1. famatinite Cu3SbS4, biaxially strained by +0.8% in the (100) plane: r2SCAN volume 19.5 Å³/atom [measured: unstrained Cu3SbS4 (I-42m): volume 19.55 Å³/atom (diffraction)]
2. K2AlH5 (space group #123): PBEsol+D3(BJ) volume 14.0 Å³/atom
3. ordered ZnS0.75Te0.25 (space group #160): PBE0 volume 22.0 Å³/atom
4. molybdenum diphosphide (space group #36): r2SCAN+rVV10 volume 14.7 Å³/atom
5. Mo2Ni (space group #140), fixed Ta2Ni cell: r2SCAN wavenumber of the lowest-lying optical phonon at the Brillouin zone centre (negative if imaginary) 88.01 cm^-1
6. layered perovskite Rb2MgF4, under uniaxial strain of +3% in the [100] direction: MACE-MPA-0 (machine-learned potential) volume 17.4 Å³/atom
7. CrSn2 (space group #139): HSE06 volume 18.2 Å³/atom [measured: CrSn2 (Fddd): volume 19.60 Å³/atom (diffraction)]
8. manganese hexafluorotitanate (space group #225), +2% strain along the [111] axis, no transverse cell relaxation: MACE-MPA-0 (machine-learned potential) total energy per atom referenced to zero strain 2.016 meV atom⁻¹, applied uniaxial stress (σ > 0 for tension) 1.909 GPa
9. YAgS2 (space group #10): r2SCAN hole conductivity effective mass (directional harmonic mean) 0.445 mₑ
10. Rb2LiAgThO4 (space group #8): SG4 volume 17.4 Å³/atom
11. ordered GdAs0.2Sb0.8 (space group #139): PBEsol elastic tensor component C12 64.62 GPa, elastic tensor component C13 14.82 GPa, elastic tensor component C33 163.9 GPa, elastic tensor component C44 22.32 GPa, Poisson's ratio (Hill) 0.256, longitudinal wave speed c_L in a polycrystal 3.791 km s⁻¹
12. TiMoNiAu (space group #99): RPA@r2SCAN formation energy -0.15 eV atom⁻¹
13. ilmenite-type magnesium metagermanate: HSE06 theoretical lowest direct band-gap energy E_dir 5.905 eV [measured: MgGeO3 (Pbca): optical gap 5.68 eV (polycrystal, 295 K, diffuse reflectance)]
14. AgBiSF2 (space group #63): r2SCAN formation energy -1.47 eV atom⁻¹
15. ordered Mg1.5Zn0.5Au (space group #123): PBEsol theoretical band gap 0.00 eV
16. Rb2InBr5 (space group #123): PBEsol+D3(BJ) (remark: doubtful) hole conductivity effective mass (directional harmonic mean) 0.941 mₑ
17. K2GeH6 (space group Fm-3m), on the lattice of K2SiH6: PBEsol theoretical band gap 0.63 eV
18. Ti3NbAl4 (space group #6): HSE06 incompressibility 134 GPa
19. MgSi (space group P21/m): PBEsol density of states within about 0.2 eV of the Fermi energy 0.259 states/eV per atom, average Fermi velocity 6.762 10⁵ m/s, direction-averaged Drude plasma frequency 4.460 eV, orientationally averaged ρλ figure of merit 20.16 10⁻¹⁶ Ω m²
20. HfAg5 (space group P4/mmm), +1% biaxial strain in the (001) plane: HSEsol (remark: doubtful) total energy per atom referenced to zero strain 1.320 meV atom⁻¹
21. CaSn3O4 (space group #190): HSE06 volume 17.3 Å³/atom
22. Ba2BiNbO6 (space group R-3): LDA theoretical lowest direct band-gap energy E_dir 1.868 eV [measured: Ba2BiNbO6 (double perovskite, R-3): smallest direct gap 3.24 eV (film, UV-vis transmission and reflection)]
23. ZnLa2 (space group C2/c): AM05 density of states within about 0.2 eV of the Fermi energy 1.214 states/eV per atom
24. BaSe2S (space group #113): PBEsol conduction-band effective mass 0.40 mₑ
25. Hf2ZrSeS5 (space group #8): PBEsol incompressibility 48 GPa
26. hexagonal Fe3Sn, under uniaxial strain of +0.5% in the [1-100] direction: PBEsol wavenumber of the lowest-lying optical phonon at the Brillouin zone centre (negative if imaginary) 107.9 cm^-1
27. Ag2AuSn2 (space group #156): PBEsol wavenumber of the lowest-lying optical phonon at the Brillouin zone centre (negative if imaginary) 34.83 cm^-1
28. Mo2AlC MAX phase (space group P63/mmc): HSE06 density of states within about 0.2 eV of the Fermi energy 0.355 states/eV per atom
29. CaLaIr (space group #107): r2SCAN resistivity ρ at 300 K 33.7 uOhm cm
30. TiCo2Al2 (space group #139): PBEsol transverse acoustic velocity v_T in polycrystalline form 3.703 km s⁻¹, θ_D from the mean sound velocity 522.8 K
31. RbTlSiSe3 (space group #1): PBEsol longitudinal wave speed c_L in a polycrystal 2.072 km s⁻¹, transverse acoustic velocity v_T in polycrystalline form 1.121 km s⁻¹, θ_D from the mean sound velocity 119.3 K
32. Be6S5O (space group #157), biaxially strained by +0.8% in the (0001) plane: r2SCAN unit cell dimension a 5.789 Å, unit-cell edge length c 5.424 Å, mass density 2.430 g cm⁻³, average nearest-neighbor distance 1.928 Å, smallest first-neighbour distance of beryllium 1.718 Å, distance from Be to its farthest first-shell neighbor 2.077 Å